Computed values

DFT-r2SCAN predicts that ordered YAs0.75Sb0.25 (#65) has a volume per atom of 26.0 A^3/atom.
MACE-MPA-0 (machine-learned potential) gives Ba1 O3 Zr1 (#194) a volume per atom of 16.0 A^3/atom. Experiment gives Ba1 O3 Zr1 (Pm-3m) a volume of 14.73 Å³/atom (diffraction).
DFT-r2SCAN gives Pd5Mg (Cmmm) an electronic density of states near the Fermi level (within about 0.2 eV) of 0.969 states/eV per atom.
r2SCAN+rVV10 predicts that Fe5 Ga2 Ni1 (#139) (-2% biaxial strain parallel to (100)) has a volume per atom of 11.5 A^3/atom.
PET-MAD-S 1.6+D3(BJ) (machine-learned potential) gives TiS3 (Cmcm) (+1.5% biaxial strain in the (010) plane, other dimensions held) (remark: without LO-TO splitting) a highest optical phonon frequency at Γ of 573 cm⁻¹. Measurements on unstrained TiS3 (P21/m) find a highest zone-centre phonon of 559 cm⁻¹ (Ag diatomic S-S stretch, Raman).
DFT-PBEsol predicts that Au1 K1 Te1 (#194) has a softest optical mode frequency at q = 0 (negative if unstable) of 29.17 cm⁻¹.
DFT-HSE06 gives P2 Pt1 Si1 (#115) (remark: doubtful: it includes the strain energy of another functional's geometry) a formation energy of -0.38 eV atom⁻¹.
DFT (LDA) gives Al1 Zn2 Zr1 (#123) (remark: doubtful: it includes the strain energy of another functional's geometry) a formation energy of -0.19 eV atom⁻¹.